Computed values

With r²SCAN+rVV10, we obtain for triclinic RaThBr6 [P-1] a V/N of 32.6 Å³ per atom.
Calculations on monoclinic CsAuSe3 [C2/c] with r²SCAN+rVV10 yield a V/N of 31.1 Å³ per atom. Experimentally, it has a volume of 31.67 Å³/atom (diffraction).
With DFT (r2SCAN), we obtain for hexagonal UNiAs [P63/mmc] a V/N of 18.7 Å³ per atom.
Calculations on ZrNF [R-3m] with rev-vdW-DF2 yield a V/N of 13.4 Å³ per atom.
With hybrid DFT (HSE06), we obtain for KLiZnO2 [I-4m2] a V/N of 13.4 Å³ per atom.
With r²SCAN+rVV10, we obtain for trigonal HgSc2Se4 [P-3m1] a V/N of 26.3 Å³ per atom.
With DFT-PBE, we obtain for CuPtAsS2 [Cmc21] a V/N of 17.9 Å³ per atom. Experiment gives it a volume of 17.45 Å³/atom (diffraction).
Calculations on EuAc2O4Cl [P4/mmm] with r²SCAN+rVV10 yield a V/N of 19.4 Å³ per atom.